{"formula": "Pt", "sg": "Fm-3m", "measured": "resistivity 10.6 μΩ cm (wire)", "xc": "PBEsol", "phonon-limited resistivity at 300 K [μΩ cm]": 8.3}
{"formula": "NbSiC2", "sg": "P3m1, trigonal", "xc": "r2SCAN", "remark": "doubtful", "phonon-limited resistivity at 300 K [μΩ cm]": 144.0}
{"formula": "Ti", "sg": "P6/mmm", "measured": "Ti (hexagonal, P63/mmc): resistivity 41.7 μΩ cm", "xc": "PBEsol", "phonon-limited resistivity at 300 K [μΩ cm]": 50.7}
{"formula": "TaHf2C3", "sg": "P-3m1, trigonal", "case": "on the lattice of TaNb2C3", "xc": "PBEsol", "phonon-limited resistivity at 300 K [μΩ cm]": 13.3}
{"formula": "MoNbSi", "sg": "P3m1", "case": "on the lattice of TaNbSi", "xc": "r2SCAN", "phonon-limited resistivity at 300 K [μΩ cm]": 38.6}
{"formula": "In3N2P", "sg": "P3m1, trigonal", "xc": "PBEsol", "remark": "doubtful", "phonon-limited resistivity at 300 K [μΩ cm]": 47.2}
{"formula": "rock-salt ZrN", "sg": "Fm-3m", "measured": "resistivity 13.6 μΩ cm (NaCl type, 298 K)", "xc": "PBEsol", "phonon-limited resistivity at 300 K [μΩ cm]": 11.3}
{"formula": "YAs", "sg": "Fm-3m, cubic", "case": "on the lattice of YSb", "xc": "PBEsol", "remark": "doubtful", "phonon-limited resistivity at 300 K [μΩ cm]": 68.3}
{"formula": "AuAg2Sn", "sg": "P-6m2, hexagonal", "xc": "r2SCAN", "remark": "doubtful", "phonon-limited resistivity at 300 K [μΩ cm]": 15.3}
{"formula": "TiWGe2", "sg": "P4mm, tetragonal", "xc": "PBEsol", "phonon-limited resistivity at 300 K [μΩ cm]": 17.8}
{"formula": "ZrTiC", "sg": "R3m, rhombohedral", "xc": "PBEsol", "phonon-limited resistivity at 300 K [μΩ cm]": 22.7}
{"formula": "CaCuO2", "sg": "P4/mmm", "xc": "PBEsol", "phonon-limited resistivity at 300 K [μΩ cm]": 6.3}
{"formula": "Ni3Si", "sg": "Pm-3m, cubic", "case": "at 1.5 GPa", "measured": "Ni3Si (Pm-3m) at ambient pressure: resistivity 93 μΩ cm (293 K)", "xc": "PBEsol", "remark": "doubtful", "phonon-limited resistivity at 300 K [μΩ cm]": 35.3}
{"formula": "Nb2CN", "sg": "P-6m2, hexagonal", "case": "on the lattice of Zr2CN", "xc": "PBEsol", "phonon-limited resistivity at 300 K [μΩ cm]": 62.9}
{"formula": "rutile IrO2", "measured": "resistivity 49 μΩ cm (rutile, 300 K)", "xc": "PBEsol", "phonon-limited resistivity at 300 K [μΩ cm]": 8.0}
{"formula": "rock salt ScAs", "case": "+2.4% biaxial strain in the (001) plane", "measured": "unstrained ScAs (Fm-3m): resistivity 219 μΩ cm (powder, 300 K, four-lead)", "xc": "r2SCAN", "phonon-limited resistivity at 300 K [μΩ cm]": 22.2}
{"formula": "B19 MoPt", "case": "+2.25% biaxial strain in the (010) plane", "xc": "PBEsol", "phonon-limited resistivity at 300 K [μΩ cm]": 22.3}
{"formula": "TiB2", "sg": "P6/mmm, hexagonal", "case": "on the lattice of MgB2", "measured": "unstrained TiB2 (C32 hexagonal, P6/mmm): resistivity 9 μΩ cm", "xc": "PBEsol", "phonon-limited resistivity at 300 K [μΩ cm]": 9.6}
{"formula": "CsCl-type TiOs", "xc": "r2SCAN", "phonon-limited resistivity at 300 K [μΩ cm]": 4.3}
{"formula": "bcc Ta", "measured": "resistivity 13.5 μΩ cm (body-centered cubic, 293 K)", "xc": "PBEsol", "phonon-limited resistivity at 300 K [μΩ cm]": 12.5}
{"formula": "hexagonal NbB2", "case": "-2% uniaxial strain along [11-20]", "measured": "unstrained NbB2 (AlB2 type, P6/mmm): resistivity 32 μΩ cm (298 K)", "xc": "r2SCAN", "phonon-limited resistivity at 300 K [μΩ cm]": 9.5}
{"formula": "NbSiAs", "sg": "P4/nmm, tetragonal", "measured": "resistivity 410 μΩ cm (300 K)", "xc": "r2SCAN", "remark": "doubtful: the k-mesh, or the interpolation on it, may be too coarse", "phonon-limited resistivity at 300 K [μΩ cm]": 40.7}
{"formula": "hexagonal HfB2", "case": "-1.6% uniaxial strain along [0001]", "measured": "unstrained HfB2 (P6/mmm): resistivity 10 μΩ cm", "xc": "r2SCAN", "phonon-limited resistivity at 300 K [μΩ cm]": 4.8}
{"formula": "Zr2InN", "sg": "P63/mmc", "xc": "PBEsol", "phonon-limited resistivity at 300 K [μΩ cm]": 28.6}